Crystal  Symmetry  System  Method  Remark  Cell volume per atom [Å^3/atom]  measured
Sc3As2Te  P-3m1  -  PET-MAD-S 1.6 (machine-learned potential)  -  22  -
Ta₇Co  Pm3̄, cubic  +1.5% (001) biaxial strain  DFT-PBEsol  -  17  -
PbSrSc₄O₈  P3̄1m, trigonal  -  DFT-PBEsol  -  16  -
MoOs₃  Pmmn, orthorhombic  +1.5% (100) biaxial strain  rev-vdW-DF2  -  15  -
NaCl-type yttrium monoselenide  -  uniaxial [001] strain of -1.6%  LAK  -  24  unstrained YSe (Fm-3m): volume 23.19 Å³/atom (diffraction)
D0a NbNi₃  -  uniaxial [100] strain of -3%  SG4  -  12  unstrained NbNi3 (Pmmn): volume 12.44 Å³/atom (diffraction)
orthorhombic barium disilicide  Pnma, orthorhombic  -  DFT-PBEsol  -  28  volume 29.03 Å³/atom (diffraction)
PbGa2  I4/mmm  -  DFT-r2SCAN  -  23  -
La₃Y₂LuO₉  P3m1, trigonal  -  MACE-MPA-0+D3(BJ) (machine-learned potential)  -  15  -
Ag₈In₃Sb  R3m, rhombohedral  -  HSEsol  -  20  -
V6CO2  P-31m  -  DFT-r2SCAN  -  11  -
Ca₂HfBiO₆  R3, rhombohedral  -  DFT-r2SCAN  -  14  -
GaBr₂ (gallium(II) bromide)  P3̄m1, trigonal  -  r2SCAN+rVV10  -  26  -
AgZn₅  I4/mcm, tetragonal  -  DFT-PBEsol  -  16  -
SrPtSbAs  Pm, monoclinic  -  DFT-PBEsol  -  24  -
V₃PtN  Pm3̄m, cubic  -  BEEF-vdW  -  12  -
C₂₁H₁₂OTe₂  P2/c, monoclinic  -  r2SCAN+D3(BJ)  doubtful: the cells may differ in a second way, such as a distortion that only some of them made, so their differences needn't come from the stated change  11  -
MnPt₆In  P4/mmm, tetragonal  -  r2SCAN-L  -  16  -
MgIn₂S₄ (magnesium indium sulfide)  P6₃mc, hexagonal  uniaxial [11̄00] strain of +1%  SevenNet-l3i5+D3(BJ) (machine-learned potential)  -  23  unstrained MgIn2S4 (Fd-3m): volume 21.80 Å³/atom (diffraction)
NiCuAl  Imma, orthorhombic  -  MACE-MPA-0 (machine-learned potential)  -  13  -
SmNiSi  I41md  -  SevenNet-0 (machine-learned potential)  -  19  -
CH₃N₃O₂Se  P1̄, triclinic  at 8 GPa  r2SCAN+D3(BJ)  -  9  -
MnFe₂Sn  P4/mmm, tetragonal  -  SevenNet-0 (machine-learned potential)  doubtful: it relaxed to a cell whose proportions differ from the given one's by over 8%  14  -
Ba₂NiI  P2₁/m, monoclinic  -  PET-OMat-S (machine-learned potential)  -  40  -
Cu₅Ge  C2/m, monoclinic  -2.4% (100) biaxial strain  DFT-PBEsol  -  12  -
WAl5  R32  +1% biaxial strain in the (10-10) plane  PET-OMAD-S (machine-learned potential)  -  15  -
Hg₃SSe₂  P3m1, trigonal  -  PET-OMAD-S+D3(BJ) (machine-learned potential)  -  27  -
MnCo₂Mg₃  P4/mmm, tetragonal  -  DFT-HSE06  -  17  -
VSeS  Pm, monoclinic  without spin polarization  rev-vdW-DF2  -  18  -
SrPbHfNbO₆  P4/nmm, tetragonal  -  DFT-PBEsol  -  13  -
MnFe₈Pt  Cmmm, orthorhombic  -  DFT-PBEsol  -  12  -
Pt5Cu7  Cm  +1.5% biaxial strain in the (001) plane  MEAM (force field)  -  13  -